DFT results

CuAgBaSi (R3m, #160) by r2SCAN+SOC => ΔEf -0.22 eV per atom
HfLuGe₄ (Pm, #6) by optB88-vdW => calculated energy band gap 0.00 eV
V4Ni (C2/m) by DFT-HSE06 => density of electronic states g(E) within roughly 0.2 eV on either side of the Fermi level 0.621 states/eV per atom
Ti3Ag (Pm-3n) by LAK => ΔEf 0.16 eV per atom
IrCaLiH₆ (F-43m, #216) by DFT-HSE06 => calculated smallest direct gap 4.884 eV, VRH shear modulus G 25.89 GPa, Young's modulus E in the Hill approximation 66.03 GPa, elastic modulus C11 93.51 GPa, elastic modulus C12 26.64 GPa, elastic modulus C44 21.80 GPa
Ta₂MgO₆ (C2/m, #12) by HLE16 => mean electronic dielectric constant ε∞ 3.812, long-wavelength index of refraction (isotropic average) 1.952; vs expt.: Ta2MgO6 (P42/mnm): refractive index 2.18 (along c, direct focusing in a polarizing microscope)
H₄SnNCl₃ (R3, #146), at 4.5 GPa by HSE06+D3 (remark: without LO-TO splitting) => maximum zone-center phonon frequency (no LO-TO splitting) 3455 cm⁻¹
CsRbBr2 (P-3m1), 2 + 2 superlattice by DFT-PBEsol => static k value 5.5
Cr₂CSn (P6₃/mmc, #194) by DFT-HSE06 (remark: doubtful) => min. optical phonon freq. at Γ (imag. as negative) 66.93 cm⁻¹
GaPtV (F-43m, #216) by DFT-r2SCAN => calculated density 10.50 g/cm³, mean nearest-neighbour (NN) spacing 2.531 Å, a-axis lattice constant 5.846 Å, average V-site bond length (4 nearest neighbors) 2.531 Å
ZnMg₃Ge₂O₈ (P-3m1, #164) by DFT-HSE06 => calculated energy band gap 4.79 eV
Sn₂Ge₄SiC (Fmm2, #42), +1.6% [001] uniaxial strain by DFT-HSE06 => atomic volume 22.0 Å^3/atom
trigonal Se (P3₁21, #152), +1% [0001] uniaxial strain by r2SCANh => calculated energy band gap 1.46 eV; vs expt.: unstrained Se (hexagonal, P3121): band gap 1.79 eV (polycrystal, 298 K, indirect, from fit to absorption edge, photovoltaic absorption edge)
AuPtBa₂ (Amm2, #38), at 1.5 GPa by DFT-PBEsol => density of electronic states g(E) within roughly 0.2 eV on either side of the Fermi level 0.545 states/eV per atom, average vF 5.234 10⁵ m/s
InCu₂Ta (Fm-3m, #225), +2% isotropic strain within the (110) plane by DFT-PBEsol => min. optical phonon freq. at Γ (imag. as negative) 119.4 cm⁻¹
Be₃MgO₄ (P6₃mc, #186) by DFT-r2SCAN => directional harmonic mean hole mass ⟨1/mh*⟩⁻¹ 1.408 m_0, largest normal-mode wavenumber at the simulation cell's Brillouin-zone center 847.4 cm⁻¹, mixing energy relative to BeO and MgO in the P63mc structure 74.73 meV per atom
BaMoBiO6 (P312) by SevenNet-l3i5 (machine-learned potential) => min. optical phonon freq. at Γ (imag. as negative) 33.54 cm⁻¹
scheelite-type MoCaO₄ by MACE-MPA-0 (machine-learned potential) (remark: without LO-TO splitting) => maximum zone-center phonon frequency (no LO-TO splitting) 835 cm⁻¹; vs expt.: highest zone-centre phonon 877 cm⁻¹ (Raman spectroscopy)
TaNbW2 (Fm-3m) by DFT (LDA) => density of electronic states g(E) within roughly 0.2 eV on either side of the Fermi level 0.582 states/eV per atom, average vF 8.074 10⁵ m/s
PbHgCu₂Te₄ (I-42m, #121) by optB86b-vdW => calculated energy band gap 0.00 eV
Ni₂PtPdGeSi (P4mm, #99), -0.8% [110] uniaxial strain by DFT-r2SCAN (remark: without LO-TO splitting) => maximum zone-center phonon frequency (no LO-TO splitting) 415 cm⁻¹
Nb₄C₂SeSTe₂ (Cm, #8) by r2SCAN+D3(BJ) => calculated density 7.040 g/cm³, mean nearest-neighbour (NN) spacing 2.416 Å, a-axis lattice constant 19.41 Å, b 3.350 Å, length of lattice vector c 5.792 Å, conventional unit cell angle β 107.3 deg
half-Heusler PtScSb by BEEF-vdW => calculated energy band gap 0.61 eV
IrRu₄Ti₃ (R-3m, #166) by DFT-r2SCAN => atomic volume 14.3 Å^3/atom
Cd₃STe₂ (P-3m1, #164) by vdW-DF-cx => atomic volume 24.9 Å^3/atom
SnCu₃Te₄ (I-42m, #121) by DFT-PBEsol => density of electronic states g(E) within roughly 0.2 eV on either side of the Fermi level 0.404 states/eV per atom, VRH shear modulus G 18.60 GPa, Young's modulus E in the Hill approximation 50.42 GPa, elastic modulus C11 73.86 GPa, elastic modulus C12 50.73 GPa, elastic modulus C13 49.97 GPa
SnMn₂CdO₆ (R3, #146), lattice parameters set to ZnMn₂SnO₆ values by PET-OMat-S (machine-learned potential) (remark: without LO-TO splitting) => maximum zone-center phonon frequency (no LO-TO splitting) 610 cm⁻¹
Ba₂SbAs₃Bi₂ (P1, #1) by PET-OMat-S (machine-learned potential) => ΔEf -0.47 eV per atom
InScN₂ (R-3m, #166), +0.8% isotropic strain within the (0001) plane by optB86b-vdW => calculated smallest direct gap 2.310 eV
kesterite ZnAg₂SiSe₄ by PET-OMAD-S (machine-learned potential) => elastic modulus C44 20.93 GPa, polycrystalline Poisson's ratio ν (Hill average) 0.370, polycrystalline longitudinal sound velocity 3.865 km/s, speed of sound (shear waves, polycrystal) 1.756 km/s, θD from the mean sound velocity 205.8 K
AlAsO₄ (F-43m, #216) by RPA@r2SCAN => ΔEf -2.22 eV per atom; vs expt.: AlAsO4 (P3121): formation enthalpy -1431.1 kJ/mol, or -2.4721 eV/atom (298.15 K)
Nb₄Ta₃Zr (P4/mmm, #123) by PET-OMat-S (machine-learned potential) => ΔEf 0.04 eV per atom